Compound & Space group & Case & Functional & Remark & Result & experimental value \\
\hline
TiZr5N5 & C2/m & - & PET-OMAD-S (machine-learned potential) & - & isotropic shear modulus μ (Hill approximation) 106.3 GPa; VRH Young's modulus 272.2 GPa; Poisson's ratio (Voigt–Reuss–Hill average) 0.281; polycrystalline longitudinal elastic wave velocity vl 7.068 km s⁻¹; shear sound speed (polycrystalline) 3.902 km s⁻¹; θD from elastic constants 559.0 K & - \\
rock-salt PbTe & Fm-3m & - & PBEsol & - & isotropic shear modulus μ (Hill approximation) 27.29 GPa; VRH Young's modulus 68.08 GPa; single-crystal elastic constant C11 126.2 GPa; single-crystal elastic constant C12 4.31 GPa; single-crystal elastic constant C44 14.86 GPa & shear modulus 23.1 GPa, Young's modulus 54.1 GPa (300 K, from measured sound speeds, ultrasonic pulse-echo), C11 105.3 GPa (altaite, 298 K), C12 7.64 GPa (single crystal, 303.2 K), C44 14.04 GPa (single crystal, 200 K) \\
TiGe2SiO8 & Cmmm & - & MACE-MPA-0 (machine-learned potential) & - & isotropic shear modulus μ (Hill approximation) 138.5 GPa; VRH Young's modulus 343.2 GPa; Poisson's ratio (Voigt–Reuss–Hill average) 0.239; polycrystalline longitudinal elastic wave velocity vl 8.892 km s⁻¹; shear sound speed (polycrystalline) 5.207 km s⁻¹; θD from elastic constants 812.7 K & - \\
TaW7 & Immm & - & EAM (force field) & - & isotropic shear modulus μ (Hill approximation) 144.0 GPa; VRH Young's modulus 371.1 GPa; Poisson's ratio (Voigt–Reuss–Hill average) 0.288; polycrystalline longitudinal elastic wave velocity vl 5.054 km s⁻¹; shear sound speed (polycrystalline) 2.756 km s⁻¹; θD from elastic constants 362.7 K & - \\
CsHgInCl6 & P312 & - & PBEsol & - & isotropic shear modulus μ (Hill approximation) 4.98 GPa; VRH Young's modulus 13.54 GPa; single-crystal elastic constant C11 28.74 GPa; single-crystal elastic constant C12 17.35 GPa; single-crystal elastic constant C13 11.23 GPa & - \\
NbMnRhAl & F-43m & - & r2SCAN & - & isotropic shear modulus μ (Hill approximation) 120.0 GPa; VRH Young's modulus 305.2 GPa; single-crystal elastic constant C11 383.3 GPa; single-crystal elastic constant C12 142.8 GPa; single-crystal elastic constant C44 119.8 GPa & - \\
CuCdZn5O7 & R3m & - & MACE-MPA-0 (machine-learned potential) & - & isotropic shear modulus μ (Hill approximation) 30.57 GPa; VRH Young's modulus 84.45 GPa; single-crystal elastic constant C11 173.1 GPa; single-crystal elastic constant C12 93.18 GPa; single-crystal elastic constant C13 83.74 GPa; single-crystal elastic constant C33 201.1 GPa & - \\
Y3Au2Cd3 & P-62m & - & PET-OMat-S (machine-learned potential) & - & isotropic shear modulus μ (Hill approximation) 24.47 GPa; VRH Young's modulus 65.08 GPa; single-crystal elastic constant C11 95.23 GPa; single-crystal elastic constant C12 56.49 GPa; single-crystal elastic constant C13 46.95 GPa; single-crystal elastic constant C33 85.51 GPa & - \\
CrPd & P4/mmm & - & PET-OMat-S (machine-learned potential) & - & isotropic shear modulus μ (Hill approximation) 100.3 GPa; VRH Young's modulus 246.3 GPa; ω_max(Γ) of the simulation cell 251.2 cm⁻¹; Poisson's ratio (Voigt–Reuss–Hill average) 0.228; polycrystalline longitudinal elastic wave velocity vl 5.405 km s⁻¹; shear sound speed (polycrystalline) 3.209 km s⁻¹ & - \\
Ni2Co3Cu3Al2 & Pm & - & MACE-MPA-0 (machine-learned potential) & - & isotropic shear modulus μ (Hill approximation) 66.23 GPa; VRH Young's modulus 174.1 GPa; Poisson's ratio (Voigt–Reuss–Hill average) 0.314; polycrystalline longitudinal elastic wave velocity vl 5.701 km s⁻¹; shear sound speed (polycrystalline) 2.968 km s⁻¹; θD from elastic constants 433.1 K & - \\
Pt2RhCo4Ni & P4/mmm & - & PBEsol & - & isotropic shear modulus μ (Hill approximation) 121.3 GPa; VRH Young's modulus 311.8 GPa; single-crystal elastic constant C11 353.1 GPa; single-crystal elastic constant C12 201.8 GPa; single-crystal elastic constant C13 182.7 GPa; single-crystal elastic constant C33 339.6 GPa & - \\
InGaPSb & P222_1 & - & r2SCAN & - & isotropic shear modulus μ (Hill approximation) 33.10 GPa; VRH Young's modulus 83.67 GPa; Poisson's ratio (Voigt–Reuss–Hill average) 0.264; theoretical Vickers hardness (Hv, empirical model) 4.999 GPa; polycrystalline longitudinal elastic wave velocity vl 4.474 km s⁻¹; shear sound speed (polycrystalline) 2.535 km s⁻¹ & - \\
BeHg3STe3 & R3m & - & SevenNet-0 (machine-learned potential) & - & isotropic shear modulus μ (Hill approximation) 10.12 GPa; VRH Young's modulus 28.04 GPa; single-crystal elastic constant C11 54.81 GPa; single-crystal elastic constant C12 32.50 GPa; single-crystal elastic constant C13 31.97 GPa; single-crystal elastic constant C33 69.19 GPa & - \\
MgTiF6 & R-3 & - & PBEsol & doubtful: the cell may not be fully relaxed & isotropic shear modulus μ (Hill approximation) 29.40 GPa; VRH Young's modulus 58.45 GPa; single-crystal elastic constant C11 55.28 GPa; single-crystal elastic constant C12 -20.53 GPa; single-crystal elastic constant C13 12.68 GPa; single-crystal elastic constant C33 72.95 GPa & - \\
TlInSe & C2/m & - & PET-OMAD-S (machine-learned potential) & - & isotropic shear modulus μ (Hill approximation) 14.19 GPa; VRH Young's modulus 36.11 GPa; Poisson's ratio (Voigt–Reuss–Hill average) 0.272; polycrystalline longitudinal elastic wave velocity vl 2.425 km s⁻¹; shear sound speed (polycrystalline) 1.357 km s⁻¹; θD from elastic constants 147.1 K & - \\
Cd4SSe2Te & I-42m & - & PET-MAD-S 1.6 (machine-learned potential) & - & isotropic shear modulus μ (Hill approximation) 14.53 GPa; VRH Young's modulus 39.53 GPa; single-crystal elastic constant C11 58.18 GPa; single-crystal elastic constant C12 41.55 GPa; single-crystal elastic constant C13 41.70 GPa; single-crystal elastic constant C33 58.30 GPa & - \\
Sc2InAlN4 & Cm & - & PET-OMAD-S+D3(BJ) (machine-learned potential) & - & isotropic shear modulus μ (Hill approximation) 135.7 GPa; VRH Young's modulus 333.1 GPa; Poisson's ratio (Voigt–Reuss–Hill average) 0.228; polycrystalline longitudinal elastic wave velocity vl 8.247 km s⁻¹; shear sound speed (polycrystalline) 4.898 km s⁻¹; θD from elastic constants 736.0 K & - \\
CsScS2 & P6_3/mmc & on the lattice of CsTmS2 & MACE-MPA-0 (machine-learned potential) & - & isotropic shear modulus μ (Hill approximation) 21.60 GPa; VRH Young's modulus 52.72 GPa; single-crystal elastic constant C11 61.82 GPa; single-crystal elastic constant C12 18.65 GPa; single-crystal elastic constant C13 11.57 GPa; single-crystal elastic constant C33 76.27 GPa & - \\
CdSbSe2Cl & C2/m & - & MACE-MPA-0 (machine-learned potential) & - & isotropic shear modulus μ (Hill approximation) 9.51 GPa; VRH Young's modulus 23.64 GPa; Poisson's ratio (Voigt–Reuss–Hill average) 0.243; polycrystalline longitudinal elastic wave velocity vl 2.392 km s⁻¹; shear sound speed (polycrystalline) 1.393 km s⁻¹; θD from elastic constants 149.8 K & - \\
HfWSe4 & P-3m1 & - & r²SCAN+rVV10 & - & isotropic shear modulus μ (Hill approximation) 29.27 GPa; VRH Young's modulus 70.32 GPa; single-crystal elastic constant C11 131.0 GPa; single-crystal elastic constant C12 21.76 GPa; single-crystal elastic constant C13 13.27 GPa; single-crystal elastic constant C33 43.71 GPa & - \\
ZrNb4N5 & C2/m & - & PET-OMat-S (machine-learned potential) & - & isotropic shear modulus μ (Hill approximation) 105.9 GPa; VRH Young's modulus 280.4 GPa; Poisson's ratio (Voigt–Reuss–Hill average) 0.324; polycrystalline longitudinal elastic wave velocity vl 7.210 km s⁻¹; shear sound speed (polycrystalline) 3.679 km s⁻¹; θD from elastic constants 546.7 K & - \\
RaMgSbH & P3m1 & - & PET-MAD-S 1.6 (machine-learned potential) & - & isotropic shear modulus μ (Hill approximation) 18.08 GPa; VRH Young's modulus 46.18 GPa; single-crystal elastic constant C11 69.23 GPa; single-crystal elastic constant C12 25.68 GPa; single-crystal elastic constant C13 22.46 GPa; single-crystal elastic constant C33 41.63 GPa & - \\
Y2SnC & P6_3/mmc & - & SevenNet-l3i5 (machine-learned potential) & - & isotropic shear modulus μ (Hill approximation) 43.20 GPa; VRH Young's modulus 110.8 GPa; single-crystal elastic constant C11 140.3 GPa; single-crystal elastic constant C12 66.18 GPa; single-crystal elastic constant C13 46.99 GPa; single-crystal elastic constant C33 160.1 GPa & - \\
BaEuIrZn6 & P3m1 & - & PET-OMat-S (machine-learned potential) & doubtful: it relaxed to a cell whose proportions differ from the given one's by over 8% & isotropic shear modulus μ (Hill approximation) 13.30 GPa; VRH Young's modulus 36.15 GPa; single-crystal elastic constant C11 59.46 GPa; single-crystal elastic constant C12 20.97 GPa; single-crystal elastic constant C13 42.12 GPa; single-crystal elastic constant C33 78.76 GPa & - \\